DFT results

formula	symmetry	system	theory	result	experiment
PtSi3P2	#1	-	r2SCAN+rVV10	density ρ 5.54 g/cm³; formation energy ΔEcp relative to the most competing phases -59 meV per atom; energy of cohesion 5.07 eV atom⁻¹	-
LiCuZrI6	P3	-	r2SCAN+D4	electron band mass 2.29 m_e	-
AlPt2Ca2	#15	wavelength: 633, thickness: 10	PBEsol	chroma √(a*² + b*²) 8; flat-surface solar absorptance 42 %; daylight transmittance at a film thickness of 10 nm 30 %; width of the spectral range with hyperbolic behavior 0.00 eV; reflectance contrast between polarisations at 633 nm 23 points; volume-normalized absorption cross-section of a small spherical particle in water, averaged over λ = 400–700 nm 23.4 μm² per μm³	-
IrLaAs	#109	-	PBEsol	line resistivity at 8 nm linewidth and 300 K (square cross-section) 148.4 uOhm cm	-
RhInAg2F8	#8	-	HSE06	computed energy band gap 2.09 eV	-
Be2ZrF8	P-42m	temperature: 300	Boltzmann equation in PET-OMAD (on a structure that the potential relaxed and DFT didn't)	Λ at κ_cum/κL = 0.5 (MLP-based phonon BTE, 300 K) 35.6 nm	-
LiNaTeO4	#10	-	r2SCAN, of the electrons alone, at long wavelengths	refractive index n 1.688; double refraction 0.302	-
rock-salt BaS	Fm-3m	-	HSE06	computed energy band gap 3.12 eV	band gap 3.88 eV
CaTa2O6 (calcium metatantalate)	#71	-	r²SCAN	mean atomic volume 13.1 A^3/atom	CaTa2O6 (Pnma): volume 12.41 Å³/atom (diffraction)
TaTiScO6	#102	-	r²SCAN	mean atomic volume 11.3 A^3/atom	-
ScZrCuZn	F-43m	-	r²SCAN	maximum atomic magnetic moment μ_max 0.35 μ_B; μ0M 0.18 T; absolute DOS spin polarization at EF 5 %; ferromagnetic stabilization energy relative to the lowest competing magnetic order 20 meV per magnetic atom	-
Cu2O	Pn-3m	-	r2SCAN+rVV10	enthalpy of formation -0.49 eV atom⁻¹	formation enthalpy -168.6 kJ/mol (cuprite, 298 K)
Hg3S3O4	#160	-	rev-vdW-DF2	density ρ 5.53 g/cm³	-
ZnGeAsP	#24	-	HSE06	mean atomic volume 21.4 A^3/atom	-
NiSi2P3	#44	-	r²SCAN	ω_max(Γ) without LO-TO splitting 516 1/cm; lowest optical phonon frequency 143 1/cm; root mean square phonon frequency ω_rms 339 1/cm	-
PtZnGe	P4/nmm	-	r²SCAN	total magnetic moment per atom 0.00 μB/atom	-
ZrPtGe	F-43m	-	r²SCAN	computed direct gap Eg^dir 2.15 eV	-
TaKB2O6	#31	-	r²SCAN	enthalpy of formation -2.77 eV atom⁻¹	-
Ru2LaGe2	#139	-	PET-OMat, quasi-harmonic to first order (on a structure that the potential relaxed and DFT didn't)	average linear thermal expansion coefficient at 300 K (machine-learning potential) 9.5 ppm/K; mean Grüneisen constant at 300 K using a machine-learned force field 1.60; a-axis CTE at 300 K (MLIP) 3.9 ppm/K; αb (300 K, MLIP) 3.9 ppm/K; αc (300 K, MLIP) 20.8 ppm/K	-
LiAgGe2Te3	Cm	gap: HSE06, wavelength: 589, thickness: 500	r²SCAN	computed Kane energy at the minimum direct band gap 1.52 eV	-
KZn2Bi2	I4/mmm	-	r2SCAN+rVV10	optical transmission window width above the lowest-energy plasmon 0.00 eV; width of the spectral range with hyperbolic behavior 1.26 eV; chroma √(a*² + b*²) 18; L* 59; a* -2; b* component in CIE L*a*b* color space -18	-
Sn2NaSb2	#166	-	anisotropic Eliashberg theory in PBEsol	superconducting critical temperature Tc (anisotropic Migdal–Eliashberg) 3.7 K	-
Co2LaB2	#139	wavelength: 633, thickness: 10	r²SCAN	chroma √(a*² + b*²) 7; flat-surface solar absorptance 49 %; daylight transmittance at a film thickness of 10 nm 30 %; width of the spectral range with hyperbolic behavior 0.00 eV; reflectance contrast between polarisations at 633 nm 5 points	-
BiIrTi	#216	-	r2SCAN+rVV10	total magnetic moment per atom 0.00 μB/atom	-